Q: What does WC give for the (010) surface plane of Sn2Sb2Se5 in Cm, No. 8 (film thickness 11.8 Å)?
A: The ionisation energy is 4.6 eV.

Q: What does DFT-PBEsol give for the (101) surface plane of In2CdSe4 in I-42m, No. 121 (film thickness 10.4 Å)?
A: The ionisation energy is 5.7 eV.

Task: estimate the DFT-PBEsol result for the (11-20) surface plane of Ga5P2As3 in R3m, No. 160 (film thickness 7.9 Å).
Answer: ionisation energy 5.1 eV

Task: estimate the DFT-HSE06 result for a freestanding sheet of ZrHfS4 in C2/m, No. 12 (2 monolayers).
Answer: ionisation energy 6.9 eV

Q: What does HSE06@PBE give for the (110) surface of Pb2SSe in P4mm (15.3 Å film)?
A: The ionisation energy is 4.8 eV.

Task: estimate the r²SCAN+D3(BJ) result for the (100) surface of HfZrO4 in Pmmn (7.2 Å film).
Answer: ionisation energy 6.1 eV

Task: estimate the PBE+D3 result for a sheet of In2GaSe2S in Cm (1 layer) (remark: doubtful).
Answer: ionisation energy 5.9 eV

Q: What does revPBE+D3(BJ) give for the (100) surface plane of AgLi2Sb in Cmcm, No. 63 (film thickness 8.1 Å)?
A: The ionisation energy is 3.3 eV.

Q: What does DFT-PBEsol give for the (11-20) surface plane of PbBaS2 in R-3m, No. 166 (film thickness 4.3 Å)?
A: The ionisation energy is 4.3 eV.

Q: What does DFT-PBEsol give for the (11-20) surface of Mg2Zn2S3Se in P3m1 (9.8 Å film)?
A: The ionisation energy is 5.9 eV.

Task: estimate the r²SCAN+rVV10 result for a freestanding sheet of MoWO6 in Pmc2_1, No. 26 (layer number N = 1) (remark: doubtful).
Answer: ionisation energy 9.1 eV

Q: What does HSE06@PBE give for the (001) surface of GeSiO4 in P21 (7.0 Å film)?
A: The ionisation energy is 9.4 eV.

Task: estimate the r²SCAN+D3(BJ) result for a freestanding sheet of brucite MgH2O2 (3 monolayers).
Answer: ionisation energy 4.7 eV

Task: estimate the HSE06@PBE result for a freestanding sheet of Bi2SeTe2 in R3m, No. 160 (2 monolayers) (remark: doubtful).
Answer: ionisation energy 5.8 eV

Task: estimate the DFT-PBE result for the (001) surface plane of MgLiN in Pnma, No. 62 (film thickness 7.5 Å).
Answer: ionisation energy 2.8 eV

Task: estimate the DFT (LDA) result for a freestanding sheet of WSSe in Cm, No. 8 (layer number N = 1) (remark: doubtful).
Answer: ionisation energy 5.7 eV

Q: What does revPBE give for the (100) surface plane of monoclinic NbAlO4 (film thickness 5.8 Å)?
A: The ionisation energy is 7.3 eV.

Task: estimate the HSE06@PBE result for a freestanding sheet of GaInS2 in R3m, No. 160 (layer number N = 1) (remark: doubtful).
Answer: ionisation energy 7.1 eV

Q: What does DFT-PBE give for the (11-20) surface plane of ZnHgSe2 in P3m1, No. 156 (film thickness 4.2 Å)?
A: The ionisation energy is 5.8 eV.

Task: estimate the HSE06@PBE result for the (110) surface of Li3PS2Se2 in Fmm2 (11.6 Å film) (remark: doubtful: the step to a band edge, which was taken from another method's bands, may not hold here).
Answer: ionisation energy 6.6 eV

Task: estimate the DFT-HSE06 result for the (10-10) surface of Na2ThF6 in P-62m (10.4 Å film).
Answer: ionisation energy 9.4 eV

Experiment gives NaI (Fm-3m) an ionisation energy of 7.3 eV (photoemission threshold).
Q: What does HSEsol give for the (110) surface plane of rock-salt NaI (film thickness 11.3 Å)?
A: The ionisation energy is 6.3 eV.

Task: estimate the PBE+D3(BJ) result for a freestanding sheet of BiSbSeTe2 in R3m, No. 160 (layer number N = 1) (remark: doubtful).
Answer: ionisation energy 5.1 eV

Experimentally, SnO (P4/nmm) has an ionisation energy of 4.65 eV (film, p-type, measured in air, photoelectron spectroscopy in air).
Q: What does optB88-vdW give for a freestanding sheet of SnO in Pmn2_1, No. 31 (3 monolayers)?
A: The ionisation energy is 5.0 eV.

Task: estimate the DFT (LDA) result for the (11-20) surface plane of AlGa4As5 in Cm, No. 8 (film thickness 8.1 Å).
Answer: ionisation energy 5.2 eV

Q: What does DFT (LDA) give for the (11-20) surface of GaAlPSb in R3m (8.3 Å film)?
A: The ionisation energy is 5.1 eV.

Experimentally, CsCl (Pm-3m) has an ionisation energy of 7.71 eV (photoelectric threshold).
Q: What does PBE+D4 give for the (110) surface of CsCl in Pm-3m (14.0 Å film)?
A: The ionisation energy is 5.2 eV.

In experiments on GeS (orthorhombic (GeS-type, Pnma)), the ionisation energy is 5.7 eV (photoemission).
Q: What does PBE0@PBE give for a sheet of orthorhombic GeS in Pnma (3 layers)?
A: The ionisation energy is 5.6 eV.

Q: What does HSE06@PBE give for a sheet of CaH2O2 in P-3m1 (2 layers)?
A: The ionisation energy is 6.2 eV.

Q: What does DFT-r2SCAN give for the (001) surface of rock-salt YbS in Fm-3m (17.0 Å film) (remark: 4f levels left out)?
A: The ionisation energy is 5.1 eV.

In the lab, SiO2 (amorphous) shows an ionisation energy of 9.4 eV.
Task: estimate the HSE06@PBE result for the (0001) surface plane of alpha-quartz SiO2 (film thickness 7.3 Å).
Answer: ionisation energy 9.9 eV

Q: What does r²SCAN+D4 give for a freestanding sheet of BiSbSe3 in R3m, No. 160 (3 monolayers) (remark: doubtful)?
A: The ionisation energy is 5.5 eV.